{"formula": "Al3CoO6", "sg": "#7", "xc": "DFT (r2SCAN)", "ΔE_f [eV/atom]": -2.8}
{"formula": "CsCdCl3", "sg": "P63/mmc", "xc": "r2SCAN+rVV10", "ΔE_f [eV/atom]": -1.9, "expt.": "CsCdCl3 (6-layer polytype, P63/mmc): formation enthalpy = -873 kJ/mol (powder, 298.1 K, solution calorimetry)"}